compound & space group & system & theory & remark & result & experimental value \\
\hline
monoclinic Ca2Pd6Sb & C2/m, no. 12 & - & DFT-LDA & - & calculated band gap 0.00 eV & - \\
tetragonal BaPt4Si4(100) slab & I4/m, no. 87 & 8.4 Å film & r2SCAN meta-GGA & - & surface energy 1.26 J/m² & - \\
tetragonal V2Cr3 & I4/mmm, no. 139 & - & DFT (PBEsol) & - & density of states within about 0.4 eV of the Fermi level 0.745 states/eV per atom & - \\
AgZnPSO3 & P1 & - & DFT-LDA & doubtful: it includes the strain energy of another functional's geometry & formation energy -1.48 eV per atom & - \\
orthorhombic PtOF2 & Pca2_1, no. 29 & - & r2SCAN+D3(BJ) & - & mean electron effective mass 2.01 electron masses & - \\
monoclinic TeAsI & P2_1/m, no. 11 & - & evGW0@r2SCAN & - & calculated smallest direct gap 1.473 eV & - \\
hexagonal Zr3Co2PtAl3(10-10) slab & P-62m, no. 189 & 12.0 Å film & DFT (PBEsol) & - & work function 3.85 eV & - \\
monoclinic Ba3In2Bi3Sb & Cm, no. 8 & - & DFT (PBEsol) & - & calculated band gap 0.00 eV & - \\
Fe2Ge8As3P5 & P1 & - & DFT (PBEsol) & - & formation energy -0.17 eV per atom & - \\
rhombohedral KIrS2(11-20) slab & R-3m, no. 166 & 9.3 Å film & r2SCAN+D3(BJ) & - & ionization potential 3.62 eV & - \\
NbAlC & P4/nmm & (110) surface, 11.1 Å film & DFT (PBEsol) & - & work function 3.88 eV & - \\
trigonal Ti2TaRu6Al3(10-10) slab & P-3m1, no. 164 & 11.1 Å film & r2SCAN+SOC & - & work function 4.17 eV & - \\
L12 TiAl3 & - & mercury on the aluminum site (Hg_Al), 1 in 24 & r2SCAN+SOC & - & substitution energy 0.39 eV & - \\
monoclinic Ga2Si2O7(110) slab & C2/m, no. 12 & 14.5 Å film & HISS & - & electron affinity 3.71 eV & - \\
rhombohedral VMo4(0001) slab & R-3m, no. 166 & 8.9 Å film & HSE06 hybrid DFT & doubtful: it includes the strain energy of another functional's geometry & surface energy 3.46 J/m² & - \\
HfSiO4 & I41md & - & SevenNet-l3i5 (machine-learned potential) & - & volume 10.4 Å³ per atom & HfSiO4 (I41/amd): volume = 10.73 Å³/atom (diffraction) \\
LaI3 & Cmcm & sheet, 3 layers & r2SCAN+D4 & - & calculated band gap 2.34 eV & bulk LaI3 (Cmcm): band gap = 3.3 eV \\
tetragonal U2Fe2Sn(100) slab & P4/mbm, no. 127 & 7.2 Å film & DFT-LDA & - & net magnetic moment 0.29 μB per atom & - \\
LaTaGe & P4/nmm & - & MACE-MPA-0 (machine-learned potential) & without LO-TO splitting & highest zone-center phonon frequency 179 cm⁻¹ & - \\
CuSn4 & P4/nbm & (100) surface, 6.3 Å film & HSE06 hybrid DFT & doubtful: it includes the strain energy of another functional's geometry & surface energy 0.29 J/m² & - \\
orthorhombic ordered MoS1.5Se0.5 & Pmc2_1, no. 26 & - & r2SCAN+D3(BJ) & - & lattice constant a 3.201 Å; lattice constant b 5.540 Å; lattice constant c 12.55 Å & - \\
rhombohedral Pt3In4 & R-3m, no. 166 & magnesium on the indium site (Mg_In) (7-fold site), 1 in 16 & OFR2 & doubtful: it includes the strain energy of another functional's geometry & substitution energy -0.31 eV & - \\
orthorhombic Au8Ag3In2(110) slab & Cmmm, no. 65 & 14.0 Å film & DFT (PBEsol) & - & surface energy 0.90 J/m² & - \\
monoclinic HgGa4As4S & Cm, no. 8 & - & r2SCAN meta-GGA & - & lattice constant a 6.972 Å; lattice constant b 4.025 Å; lattice constant c 16.78 Å & - \\